crystal  symmetry  case  theory  remark  result  lab value
niobium indium carbide (Nb2InC)  R-3m  keeping the Zr2InC lattice  r2SCAN  -  density of states within about 0.2 eV of the Fermi level 0.703 states/eV per atom; mean Fermi velocity 3.717 10⁵ m/s; Drude plasma energy (mean over directions) 4.402 eV; Drude plasma energy (in the basal plane) 4.335 eV; Drude plasma energy (along c) 4.534 eV; resistivity times mean free path, ρλ (mean over directions) 12.31 10⁻¹⁶ Ω m²  -
ordered Ba0.5Sr0.5Ga2O4  F-43m  -  SevenNet-l3i5 (machine-learned potential)  -  bulk modulus 129 GPa  -
Cu2ZrS3  C2/m  -  rev-vdW-DF2  doubtful: it includes the strain energy of another functional's geometry  formation energy -0.99 eV per atom  -
TiZrV2N4  P3m1  on the lattice of TiNbV2N4  PBEsol  -  density of states within about 0.2 eV of the Fermi level 0.500 states/eV per atom  -
cyclohexasulfur (elemental sulfur)  -  under 0.5 GPa  HSE06+D3  -  change in volume -6.529 %  -
AlSCl  P3m1  uniaxial strain ∥ [1-100]: +1.5%, transverse dimensions constant  revPBE0  -  calculated band gap 5.68 eV  -
In2GaAlSe4  C2  +4.5% biaxial strain in the (001) plane  LDA  -  energy relative to the unstrained cell 15.10 meV/atom; mean in-plane stress, positive in tension 1.715 GPa  -
CaGa2SiN4  I-42m  under 3 GPa  r2SCAN  -  change in volume -2.056 %  -
SrMn2Bi2  P-3m1  keeping the CaMn2Bi2 lattice  SCAN  -  net magnetic moment 1.97 μB per atom  -
ThCr2Si2-type LaNi2As2  -  (001) in-plane biaxial strain of -1.5%  HSE06  -  density of states within about 0.2 eV of the Fermi level 0.283 states/eV per atom; energy relative to the unstrained cell 5.032 meV/atom; mean in-plane stress, positive in tension -3.160 GPa  -
Cs4OI2  I4/mmm  -  PBEsol  without LO-TO splitting  highest zone-center phonon frequency 208 cm⁻¹  -
wurtzite CdS  P63mc  -1.5% uniaxial strain along [1-100]  r2SCAN  -  volume 25.4 Å³ per atom  unstrained CdS (P63mc): volume = 25.12 Å³/atom (diffraction)
Sr4CdPbP2As2  Pm  -  r2SCAN  -  formation energy -0.99 eV per atom  -
SnPbGe2  Pmc21  (001) in-plane biaxial strain of +1.6%  PET-OMAD-S (machine-learned potential)  -  energy relative to the unstrained cell 4.298 meV/atom; mean in-plane stress, positive in tension 1.422 GPa  -
VNIF3  P-1  -  PET-MAD-S 1.6+D3(BJ) (machine-learned potential)  -  formation energy -1.89 eV per atom  -
Mn6Zn2CN  Fm-3m  -  MACE-MPA-0 (machine-learned potential)  -  transverse speed of sound in a polycrystal 3.272 km/s; elastic Debye temperature 478.8 K  -